{"formula": "intermetallic FeZn6", "sg": "Fm-3m, no. 225", "case": "(111)-plane biaxial strain: +2%", "xc": "EV93", "density of states within about 0.2 eV of the Fermi level [states/eV per atom]": 0.251, "spin polarisation near the Fermi level [%]": 45.04}
{"formula": "Te", "sg": "P3121, no. 152", "case": "+1.2% strain applied along the [0001] axis", "observed": "unstrained Te (P3121): volume 33.94 Å³/atom (diffraction)", "xc": "DFT-r2SCAN", "volume [Å³ per atom]": 36.0}
{"formula": "NbP", "sg": "Pnma", "xc": "PET-OMat-S (machine-learned potential)", "volume [Å³ per atom]": 15.4}
{"formula": "intermetallic La2PdCu", "sg": "P4/mmm, no. 123", "xc": "PET-OMAD-S (machine-learned potential)", "volume [Å³ per atom]": 23.4}
{"formula": "B4N3P", "sg": "Amm2, no. 38", "xc": "GFN1-xTB (tight binding)", "volume [Å³ per atom]": 7.4}
{"formula": "Li3Cu7", "sg": "C2/m", "xc": "DFT-r2SCAN", "calculated band gap [eV]": 0.00}
{"formula": "intermetallic MnCo15", "sg": "Pm-3m, no. 221", "xc": "DFT-r2SCAN", "density of states within about 0.4 eV of the Fermi level [states/eV per atom]": 0.983, "spin polarisation near the Fermi level [%]": -71.25, "largest spin moment on one atom [μB]": 3.426}
{"formula": "intermetallic Ca3ScPt4", "sg": "P4/mmm, no. 123", "xc": "DFT-PBEsol", "formation energy [eV per atom]": -0.91}
{"formula": "Ga2Al3AsSb4", "sg": "Cm", "case": "-1% uniaxial strain along [010]", "xc": "DFT-PBEsol", "hole mass (harmonic mean over directions) [m_e]": 0.107, "energy relative to the unstrained cell [meV/atom]": 0.748, "uniaxial stress, positive in tension [GPa]": -0.837}
{"formula": "PdGeSi", "sg": "P4/nmm", "xc": "MS-B86bl", "density of states within about 0.2 eV of the Fermi level [states/eV per atom]": 0.316}
{"formula": "TiNBr", "sg": "R-3m, no. 166", "case": "(0001)-plane biaxial strain: +0.75%", "xc": "r2SCAN+D3(BJ)", "electron effective mass [electron masses]": 1.29}
{"formula": "4Hb-TaS2", "xc": "vdW-DF3-opt1", "density of states within about 0.4 eV of the Fermi level [states/eV per atom]": 0.521}
{"formula": "CaCdCu4O6 (calcium cadmium copper oxide)", "sg": "Pmm2, no. 25", "xc": "DFT-r2SCAN", "volume [Å³ per atom]": 12.0}
{"formula": "Ta2PdSb3 (tantalum palladium antimonide)", "sg": "P-4m2, no. 115", "xc": "PET-OMat-S (machine-learned potential)", "lowest optical phonon at the zone centre (negative if imaginary) [cm⁻¹]": 79.21}
{"formula": "Si", "sg": "C2/m, no. 12", "case": "(010)-plane biaxial strain: +3.6%", "observed": "unstrained Si (phase not stated): electron mass 0.19 m_e (lowest value of the anisotropic mass)", "xc": "DFT (LDA)", "electron effective mass [electron masses]": 0.26}
{"formula": "InGeP", "sg": "R3m, no. 160", "xc": "PET-OMat-S (machine-learned potential)", "shear modulus (Hill average) [GPa]": 17.72, "Young's modulus (Hill average) [GPa]": 44.91, "elastic constant C11 [GPa]": 76.26, "elastic constant C12 [GPa]": 21.49, "elastic constant C13 [GPa]": 14.31, "elastic constant C33 [GPa]": 46.93}